{"compound": "Ni3Sr2Te2O12", "space_group": "C2, monoclinic", "method": "DFT-r2SCAN", "mass density [g/cm³]": 5.19, "energy relative to competing phases [meV atom⁻¹]": 1, "cohesive energy (E_coh) [eV per atom]": 4.61, "density of states at the Fermi energy [per eV per atom]": 0.30}
{"compound": "KCr(C2O4)2·2H2O", "space_group": "C2/m, monoclinic", "method": "r²SCAN+U", "remark": "the magnetic order is undecided", "net magnetization [μB per atom]": 0.15}
{"compound": "ZnFeCsP2", "space_group": "I-4m2, tetragonal", "method": "DFT-r2SCAN", "mass density [g/cm³]": 4.49, "energy relative to competing phases [meV atom⁻¹]": 23, "cohesive energy (E_coh) [eV per atom]": 3.20}
{"compound": "Re3WNb2RbTe6", "space_group": "Pm, monoclinic", "method": "DFT-r2SCAN", "bulk elastic modulus [GPa]": 21}
{"compound": "AgTlF6", "space_group": "P4212, tetragonal", "method": "DFT-r2SCAN", "mass density [g/cm³]": 6.57, "energy relative to competing phases [meV atom⁻¹]": 29, "cohesive energy (E_coh) [eV per atom]": 2.83}
{"compound": "Cd2VO4", "space_group": "P42/ncm", "method": "r²SCAN+U", "mass density [g/cm³]": 6.79, "energy relative to competing phases [meV atom⁻¹]": 87}
{"compound": "HfRaO3", "space_group": "Pm-3m, cubic", "method": "DFT-HSE06", "theoretical smallest direct gap [eV]": 5.25, "mass density [g/cm³]": 10.05, "energy relative to competing phases [meV atom⁻¹]": -51}
{"compound": "K2NaAlH6", "space_group": "Fm-3m", "system": "gap: HSE06, wavelength: 589, thickness: 500", "method": "r²SCAN with independent particles and HSE06's gap, at long wavelengths", "n(0) (IPA)": 1.73, "zero-frequency birefringence at the independent-particle level": 0.000}
{"compound": "Hg2Au4SeS3", "space_group": "P21", "method": "DFT-HSE06", "theoretical band gap Eg [eV]": 1.88}
{"compound": "YbYAs", "space_group": "I4/mmm", "method": "DFT-r2SCAN", "ΔHf [eV per atom]": -1.04}
{"compound": "HfAsO4Cl", "space_group": "P-1, triclinic", "method": "DFT-HSE06", "theoretical smallest direct gap [eV]": 5.00}
{"compound": "IrCsF6", "space_group": "R-3, rhombohedral", "method": "DFT-r2SCAN", "mass density [g/cm³]": 5.16, "energy relative to competing phases [meV atom⁻¹]": -71, "cohesive energy (E_coh) [eV per atom]": 3.80}
{"compound": "Mn4LiO5", "space_group": "P2, monoclinic", "method": "r²SCAN+U", "average volume per atom [Å³/atom]": 12.2}
{"compound": "MnCoNi2", "space_group": "I4/mmm", "method": "DFT-r2SCAN", "maximum on-site magnetic moment [Bohr magnetons]": 3.48, "magnetic polarization J [T]": 1.75, "unsigned degree of spin polarisation at EF [%]": 52, "energy by which FM order is favored over the best competing order [meV per magnetic atom]": 56}
{"compound": "AuIn3", "space_group": "Pm-3m", "method": "DFT-r2SCAN", "net magnetization [μB per atom]": 0.00}
{"compound": "Ga2MnZn2N5", "space_group": "P1, triclinic", "method": "DFT-HSE06", "theoretical band gap Eg [eV]": 2.21}
{"compound": "W2HfO8", "space_group": "P-3m1, trigonal", "method": "DFT-HSE06", "net magnetization [μB per atom]": 0.00}
{"compound": "YKS2", "space_group": "R-3m, rhombohedral", "measured": "YKS2 (R-3m): band gap 4.01 eV (doped, band edge in photoluminescence excitation)", "method": "DFT-HSE06", "theoretical band gap Eg [eV]": 3.33}
{"compound": "NiNaF4", "space_group": "Cmc21, orthorhombic", "system": "transition: Néel", "method": "r²SCAN+U fit to orders", "mean-field T_N from exchange constants fitted to magnetic orderings [K]": 279, "Curie–Weiss temperature ΘCW from exchange parameters fitted to magnetic orderings [K]": -63, "magnon band width W_mag (fit to spin configurations) [meV]": 190, "spin-wave velocity (total-energy mapping) [km/s]": 52.4}
{"compound": "Zr(TeO3)2", "space_group": "P21/c", "method": "DFT-PBE", "net magnetization [μB per atom]": 0.00}
{"compound": "ThB2O5", "space_group": "I41/amd, tetragonal", "system": "spin-restricted", "method": "DFT-r2SCAN", "ΔHf [eV per atom]": -3.17}
{"compound": "Rh2MgH6", "space_group": "I4/mmm, tetragonal", "system": "compare: mixture", "method": "DFT-PBE", "PBE band gap [eV]": 0.00}
{"compound": "Cs4PtI2", "space_group": "Fd-3m", "method": "DFT-PBE", "average volume per atom [Å³/atom]": 65.4}
{"compound": "CoSbTe", "space_group": "Pmn21", "method": "DFT-r2SCAN", "net magnetization [μB per atom]": 0.00}